* ordered Sn<sub>0.5</sub>Si<sub>0.5</sub>P [R3m, rhombohedral]: HSE06@PBE theoretical energy gap 1.04 eV
* ordered InP<sub>0.5</sub>As<sub>0.5</sub> [R3m, rhombohedral]: MACE-MPA-0 (machine-learned potential) Hill shear modulus 24.11 GPa, VRH-averaged elastic modulus E 63.84 GPa, relative total energy (P3m1 phase taken as zero) 4.63 meV atom⁻¹, ν<sub>H</sub> 0.324, empirical Vickers hardness estimate 3.641 GPa, longitudinal wave speed c<sub>L</sub> in a polycrystal 4.321 km s⁻¹
* PbSiC<sub>2</sub> [P6<sub>3</sub>mc, hexagonal]: GW (G0W0 from PBE) theoretical lowest direct bandgap 1.278 eV
* Mo4Se4TeS3 [Cm], +3% uniaxial strain along [100], other dimensions held: PBE+D3(BJ) theoretical lowest direct bandgap 1.079 eV
* SnF<sub>2</sub> [P4<sub>2</sub>/mnm, tetragonal]: SevenNet-l3i5 (machine-learned potential) relative total energy (P41212 phase taken as zero) 77.85 meV atom⁻¹
* SnGeSi [P-3m1, trigonal], -2.25% axial strain in the [11-20] direction: PBEsol theoretical energy gap 0.00 eV
* ordered Hg<sub>0.5</sub>Cd<sub>0.5</sub>Se<sub>0.5</sub>Te<sub>0.5</sub> [R3m, rhombohedral]: PET-MAD-S 1.6 (machine-learned potential) bulk modulus B<sub>0</sub> 42 GPa
* FeNbTe<sub>2</sub>Se<sub>2</sub> [P-6m2, hexagonal]: PBEsol magnetic moment per atom 0.30 μB per atom
* B<sub>2</sub>NP [P3m1, trigonal]: PBE C<sub>13</sub> 48.69 GPa, C<sub>33</sub> 629.5 GPa, C<sub>44</sub> 163.0 GPa
* ordered AlP<sub>0.25</sub>As<sub>0.75</sub> [Amm2, orthorhombic], -0.8% isotropic strain within the (001) plane: PBEsol theoretical energy gap 1.12 eV
* LiRuSn<sub>4</sub> [I4/mcm, tetragonal]: r2SCAN electronic DOS in a window of about ±0.4 eV centered on the Fermi energy 0.316 states/eV per atom
* wurtzite AlN: MACE-MPA-0 (machine-learned potential) Hill shear modulus 107.5 GPa, VRH-averaged elastic modulus E 267.8 GPa, C<sub>11</sub> 360.7 GPa, C<sub>12</sub> 133.0 GPa, C<sub>13</sub> 90.20 GPa, C<sub>33</sub> 262.7 GPa; vs lab value: shear modulus = 137 GPa (ceramic, 298 K, hot-pressed), Young's modulus = 345 GPa (hexagonal), C11 = 410 GPa, C12 = 149 GPa (wurtzite, 298 K), C13 = 99 GPa (wurtzite, 298 K), C33 = 388.5 GPa (single crystal, ultrasonic pulse-echo)
* YGaAl<sub>4</sub>N<sub>6</sub> [Cm, monoclinic]: PET-MAD-S 1.6 (machine-learned potential) (remark: without LO-TO splitting) highest Γ-point phonon frequency 842 cm⁻¹
* GeSi<sub>5</sub> [I-4m2, tetragonal]: LAK formation enthalpy 0.02 eV per atom
* α-SnO [P4/nmm]: vdW-DF-cx (remark: doubtful: the gap is so narrow that the bands may be crossed or inverted) theoretical lowest direct bandgap 1.828 eV; vs lab value: smallest direct gap = 2.27 eV
* ordered KTa<sub>0.5</sub>Nb<sub>0.5</sub>O<sub>3</sub> [P4mm, tetragonal]: PBE a 4.012 Å, lattice constant c 8.218 Å, ρ<sub>calc</sub> 5.625 g/cm³, average nearest-neighbor distance ⟨d<sub>NN</sub>⟩ 2.119 Å
* Sr<sub>2</sub>TiRuO<sub>6</sub> [I4/m, tetragonal]: PBEsol (remark: doubtful: it includes the strain energy of another functional's geometry) formation enthalpy -2.59 eV per atom
* Li<sub>2</sub>NCl [P-6m2, hexagonal]: SCAN (remark: doubtful: it includes the strain energy of another functional's geometry) formation enthalpy -1.20 eV per atom
* Na<sub>6</sub>CS [P-6m2, hexagonal]: PET-MAD-S 1.6 (machine-learned potential) C<sub>11</sub> 24.88 GPa, C<sub>12</sub> 35.29 GPa, C<sub>13</sub> 9.64 GPa, C<sub>33</sub> 46.44 GPa, C<sub>44</sub> 3.36 GPa
* TiGeSi [Fdd2, orthorhombic]: PET-OMAD-S (machine-learned potential) mean atomic volume 14.6 Å³/atom
* zinc-blende ZnSe [F-43m], +0.5% biaxial strain in the (001) plane: PET-OMat-S (machine-learned potential) mean atomic volume 23.7 Å³/atom; vs lab value: unstrained ZnSe (F-43m): volume = 22.76 Å³/atom (diffraction)
* ordered Zr<sub>0.5</sub>Hf<sub>0.5</sub>O<sub>2</sub> [P-4m2, tetragonal]: PBE (remark: without LO-TO splitting) highest Γ-point phonon frequency 637 cm⁻¹
* Cs<sub>4</sub>RhCuC<sub>4</sub> [P-3m1, trigonal]: PBEsol hole effective mass m<sub>h</sub>* harmonically averaged over directions 0.758 m_0
* ordered In<sub>0.75</sub>Al<sub>0.25</sub>Sb [R3m, rhombohedral]: PBE formation enthalpy -0.14 eV per atom
* ordered Cd<sub>0.5</sub>Zn<sub>0.5</sub>Cl<sub>2</sub>, freestanding sheet: r2SCAN+D3(BJ) theoretical lowest direct bandgap 4.959 eV
* CuBr, freestanding sheet, in the unit cell of CuI: GFN1-xTB (tight binding) m<sub>e</sub>* 0.63 m_0
* V<sub>2</sub>S<sub>5</sub> [Pbam, orthorhombic], at a pressure of 1.5 GPa: PBE mean atomic volume 22.1 Å³/atom
* ThRh2Si2 [I4/mmm], +2.4% biaxial strain in the (100) plane, other dimensions held: PET-OMat-S (machine-learned potential) (remark: without LO-TO splitting) highest Γ-point phonon frequency 335 cm⁻¹
* PbSnAs<sub>2</sub> [R3m, rhombohedral]: PBE+D3(BJ) a 4.167 Å, lattice constant c 26.81 Å, ρ<sub>calc</sub> 5.880 g/cm³, average nearest-neighbor distance ⟨d<sub>NN</sub>⟩ 2.664 Å
* TiTa7Al2C6 [P3m1], -0.5% biaxial strain in the (0001) plane: PET-OMAD-S (machine-learned potential) mean atomic volume 12.4 Å³/atom
* Mg3Zn5O8 [P3m1], P3m1 order with 38% unlike pairs: PBE+D3(BJ) (remark: doubtful: it includes the strain energy of another functional's geometry) formation enthalpy -1.93 eV per atom
* CdBe<sub>5</sub>Se<sub>6</sub> [P3m1, trigonal]: PBEsol C<sub>13</sub> 34.89 GPa, C<sub>33</sub> 172.4 GPa, C<sub>44</sub> 31.84 GPa, ν<sub>H</sub> 0.263, longitudinal wave speed c<sub>L</sub> in a polycrystal 5.161 km s⁻¹, transverse wave speed c<sub>T</sub> in a polycrystalline solid 2.926 km s⁻¹